| crystal | space group | case | method | remark | result | experimental value |
|---|---|---|---|---|---|---|
| hafnium silicate (HfSiO4) | I41md | - | DFT-r2SCAN | - | formation energy from the elements -3.23 eV per atom | HfSiO4 (I41/amd): formation enthalpy -2050 kJ/mol (powder, 298 K, drop solution calorimetry) |
| tungsten molybdenum oxide W3MoO12 | P4 | - | DFT-PBE | - | formation energy from the elements -2.19 eV per atom | - |
| R8 silicon | - | +1% biaxial strain in the (0001) plane | DFT-PBE | - | volume 18.5 Å3/atom | unstrained Si (Fd-3m): volume 20.02 Å³/atom (diffraction) |
| δ-molybdenum mononitride | P63mc | - | r²SCAN+rVV10 | - | electronic DOS in a window of about ±0.4 eV centered on the Fermi energy 0.379 states/eV per atom | - |
| CuIr2P2I2 | F-43m | - | DFT-PBE | - | formation energy from the elements -0.05 eV per atom | - |
| Bi2MnGeTe5 | P3m1 | - | DFT-PBEsol | - | net spin moment 0.56 μB per atom | - |
| CdZn5S3Se3 | P3m1 | +1.5% shear strain between [1-100] and [11-20] | MACE-MPA-0 (machine-learned potential) | - | strain energy per atom 0.475 meV/atom; τ_shear 0.442 GPa | - |
| indium gallium aluminum oxide InGa2AlO6 | R3 | -4.5% biaxial strain in the (0001) plane | HSE06@PBE | - | calculated energy band gap 4.67 eV | - |
| WMoRu5Ir intermetallic | Amm2 | +3.6% shear strain between [100] and [001] | PET-OMat-S (machine-learned potential) | - | strain energy per atom 7.956 meV/atom; τ_shear 5.032 GPa | - |
| WSTe | P-6m2 | - | DFT-HSE06 | doubtful: the step to a band edge, which was taken from another method's bands, may not hold here | calculated energy band gap 0.22 eV | - |
| tantalum phosphide (TaP) | I41md | - | DFT-r2SCAN | - | calculated energy band gap 0.00 eV | band gap 0 eV (metallic, no gap) |
| barium scandium oxide Ba3Sc2O6 | I4/mmm | - | DFT-PBEsol | - | lowest Γ-point phonon frequency excluding acoustic modes (imaginary reported as negative) 67.57 cm⁻¹ | - |